Crystal	Space group	Case	experiment	Functional	Remark	Highest zone-center phonon frequency [cm-1]
NbMoSSe3	P3m1, No. 156	-	-	optPBE-vdW	without LO-TO splitting	399
Sn2SSe2Te	P3m1, No. 156	-	-	r2SCAN+rVV10	without LO-TO splitting	303
Ti6O	P-31m	-1% biaxial strain in the (11-20) plane	-	DFT-PBEsol	without LO-TO splitting	529
Ti3Te5Se	R3	-	-	optB88-vdW	without LO-TO splitting	259
RbInSe	Cmcm	+2% uniaxial strain along [010]	-	MACE-MPA-0 (machine-learned potential)	without LO-TO splitting	161
stannite CuZn2InS4	-	+1.6% [110] uniaxial strain	-	DFT (r2SCAN)	without LO-TO splitting	333
Cd3BiClI2	Pm, No. 6	-	-	DFT (r2SCAN)	without LO-TO splitting	193
CdAu2GeS2Se2	C2	-	-	DFT-PBEsol	without LO-TO splitting	356
beta-vanadium(V) oxide	-	-1.2% (001) biaxial strain	unstrained V2O5 (P21/m): highest zone-centre phonon 1017 cm⁻¹ (powder, Raman spectroscopy)	rVV10	without LO-TO splitting	1048
Li2SnSTe2	P3m1, No. 156	-	-	rev-vdW-DF2	without LO-TO splitting	266
W5Mo4	I4/mmm, No. 139	pressurized to 2.5 GPa	-	EAM (force field)	without LO-TO splitting	256
WPdNi2Ge2	P4mm, No. 99	-	-	SevenNet-0 (machine-learned potential)	without LO-TO splitting	242
Ga2S2Te	Cc, No. 9	+3% [100] uniaxial strain, lateral dimensions fixed	-	hybrid DFT (HSE06)	without LO-TO splitting	389
Zn3Cd2In2S8	F222, No. 22	-1.2% (001) biaxial strain	-	hybrid DFT (HSE06)	without LO-TO splitting	339
In4PAsSb2	R3m, No. 160	pressurized to 2 GPa	-	DFT (r2SCAN)	without LO-TO splitting	311
Ti2ZrN3	I4/mmm, No. 139	-	-	DFT-PBEsol	without LO-TO splitting	605